Calculated properties

crystal & symmetry & case & theory & remark & result & expt. \\
\hline
epsilon-Fe$_3$N & - & neutral carbon interstitial, 24-site supercell & GGA-PBE & - & largest shift of a host atom 0.083 Å & - \\
InGa$_2$N$_3$ & P6$_3$mc, No. 186 & - & GGA-PBE & - & calculated widest gap near the Fermi level 0.501 eV; calculated gap between filled and empty levels 0.501 eV & - \\
InOCl & Pmmn & sheet, 1 layer & PBE+D3 & - & mean electron mass 0.39 m_e & - \\
RuFe$_2$Pd(110) slab & P4/mmm, No. 123 & 4.2 Å thick film & GGA-PBEsol & not the ground state & calculated band gap 0.0 eV & - \\
BaZrO$_3$ & I4/mcm, No. 140 & - & LDA & doubtful & hole mass (harmonic mean over directions) 1.718 m_e & - \\
PtAgCu$_2$ & Pmm2, No. 25 & - & PET-MAD-S 1.6 (machine-learned potential) & - & energy of formation 0.0 eV/atom & - \\
monoclinic Cu2GeS3 & Cc & (010) surface, 17.0 Å film & GGA-PBE & - & electron affinity 4.7 eV & - \\
MoCoSi & - & (110) surface slab, ≈8-Å-thick layer with the outermost Co substituted by Ir, indices in the ordered crystal's lattice basis & GGA-PBE & - & work function 4.8 eV & - \\
SnSSe & Pm, No. 6 & two-dimensional crystal, 2 layers thick & r²SCAN+D3(BJ) & - & hole mass (harmonic mean over directions) 0.357 m_e & - \\
alpha-GeSe & Pnma, No. 62 & two-dimensional crystal, 1 monolayer & optB86b-vdW & - & calculated smallest direct gap 1.135 eV & GeSe (Pnma): smallest direct gap 1.52 eV (nanostructure, 4 layers, diffuse reflectance) \\
ordered Hf$_{0.25}$Ti$_{0.75}$Si$_{0.75}$Ge$_{0.25}$ & Pm, No. 6 & tantalum incorporated on the titanium sublattice (site 3 of 3), 1 in every 12 substituted & r²SCAN & - & substitution energy 0.7 eV & - \\
ordered Ge$_{0.25}$Si$_{0.75}$ & Pmma, No. 51 & phosphorus incorporated on the silicon sublattice (site 3 of 3), 1 in every 24 substituted & r²SCAN & - & lattice constant a 3.875 Å; lattice constant b 3.912 Å; lattice constant c 10.84 Å; mean distance from the doped site to its 4 nearest neighbours 2.343 Å; change in volume per atom -0.767 % & - \\
InSb & P3m1 & Zn substituting for In, 1 in 18 & GGA-PBEsol & doubtful & substitution energy 0.3 eV & - \\
ordered Ga$_{0.75}$Al$_{0.25}$Sb & R3m, No. 160 & neutral vacant gallium site (site 1 of 3), 32-atom host supercell, chemical potentials taken from the elemental phases & LDA & - & defect formation energy 1.9 eV & - \\
Zr3Ag & P4/mmm & Pd substituting for Ag, under -1% of biaxial strain in the (001) plane, 1 in 8 & GGA-PBEsol & - & density of states within about 0.4 eV of the Fermi level 1.240 states/eV per atom & - \\
ordered PtS$_{0.5}$Te$_{0.5}$ & R3m, No. 160 & - & PBE+D3(BJ) & - & lattice constant a 3.756 Å; lattice constant c 19.20 Å; density 11.68 g/cm³; mean distance to the nearest neighbour 2.467 Å; mean spacing of the layers 6.399 Å & - \\
ordered Sn$_{1.5}$GeSi$_{0.5}$N$_4$ & Pm, No. 6 & - & GGA-PBEsol & doubtful & mean electronic relative permittivity 5.749; long-wavelength refractive index (mean over directions) 2.398 & - \\
ordered GeS$_{0.5}$Te$_{0.25}$Se$_{0.25}$ & Pc, No. 7 & - & revPBE & - & hole mass (harmonic mean over directions) 0.247 m_e & - \\
ordered Li$_3$OCl$_{0.5}$Br$_{0.5}$ & P4/mmm, No. 123 & neutral chlorine on the bromine site, 40-atom host supercell, chemical potentials taken from the elemental phases & PET-OMat-S (machine-learned potential) & - & defect formation energy -0.7 eV & - \\
Sn2GeSi & R3m & (11-20) surface, 8.6 Å film, hydrogen-capped & PBE+D3 & - & surface energy relative to the bulk and H2 molecules 0.443 J/m² & - \\
xenotime-type ScAsO$_4$ & - & - & GGA-PBE & - & calculated smallest direct gap 3.516 eV & - \\
AgInSn & P3m1, No. 156 & - & GGA-PBEsol & without LO-TO splitting & top optical phonon 140 cm-1 & - \\
PdSeS & P213 & - & PET-OMAD-S (machine-learned potential) & - & volume 18 Å³/atom & - \\
ordered AlAs$_{0.75}$P$_{0.25}$ & P-43m, No. 215 & - & GFN1-xTB (tight binding) & - & longitudinal speed of sound in a polycrystal 5.596 km/s; transverse speed of sound in a polycrystal 2.948 km/s; elastic Debye temperature 352.8 K & - \\